Computed values

DFT-r2SCAN predicts that Ba3Al6Si2O16 (P1) has an atomic volume of 15.0 Å3/atom.

DFT-PBEsol predicts that ordered Hf$_{0.5}$Ti$_{0.5}$NbCN (P4/mmm, #123) has an atomic volume of 10.8 Å3/atom.

DFT (LDA) predicts that YB (P6$_3$/mmc, #194) has an atomic volume of 16.2 Å3/atom.

r²SCAN+rVV10 gives Li$_3$SmI$_6$ (C2/m, #12) an atomic volume of 33.8 Å3/atom.

DFT-r2SCAN predicts that TiP (P63/mmc) has an atomic volume of 15.5 Å3/atom.

HSEsol gives LiBe$_2$AlS$_4$ (Pc, #7) an atomic volume of 16.4 Å3/atom.

optB86b-vdW gives KSrNbWO$_6$ (Pmmm, #47) an atomic volume of 12.7 Å3/atom.

DFT-r2SCAN predicts that ScPtSn (F-43m) has an atomic volume of 21.6 Å3/atom. In experiments on ScPtSn (P-62c), the volume is 19.13 Å³/atom (diffraction).

DFT-r2SCAN gives Ta$_7$Fe$_{17}$Ga$_8$ (I4mm, #107) an atomic volume of 13.2 Å3/atom.

DFT-r2SCAN gives Os$_7$RhSi$_8$ (R3, #146) an atomic volume of 13.4 Å3/atom.

r²SCAN+rVV10 gives Nb$_6$SnAs (Pm$\bar{3}$, #200) an atomic volume of 17.6 Å3/atom.

DFT-HSE06 gives paraelectric LiNbO3 (R-3c) an atomic volume of 10.5 Å3/atom. In the lab, it shows a volume of 10.29 Å³/atom (diffraction).

r²SCAN+rVV10 gives PbSnS$_2$ (Pmn2$_1$, #31) an atomic volume of 25.4 Å3/atom.

r²SCAN+rVV10 predicts that Bi$_3$AsSe$_2$ (C2/c, #15) has an atomic volume of 27.3 Å3/atom.

optB86b-vdW predicts that TaSe$_3$ (P2$_1$/m, #11) has an atomic volume of 21.6 Å3/atom.

DFT-r2SCAN predicts that Co$_2$AlSi$_2$ (P$\bar{3}$m1, #164) has an atomic volume of 12.0 Å3/atom.